compound & space group & system & functional & remark & result & observed \\
\hline
BiYO$_3$ & P3m1 & (11$\bar{2}$0) surface plane, 3.8 Å thick film & PBE & - & calculated bandgap energy 3.31 eV & BiYO3 (defective fluorite-type cubic, Fm-3m): smallest direct gap = 3.6 eV (film, spectroscopic ellipsometry and optical transmission) \\
w-boron nitride & - & neutral interstitial B ($\mathrm{B_{i}}$), 36-atom supercell & HSE06 & doubtful & net magnetic moment of the simulation cell (spin only) 0.000 μ_B; maximum spin magnetic moment on a single atom 0.000 μ_B & - \\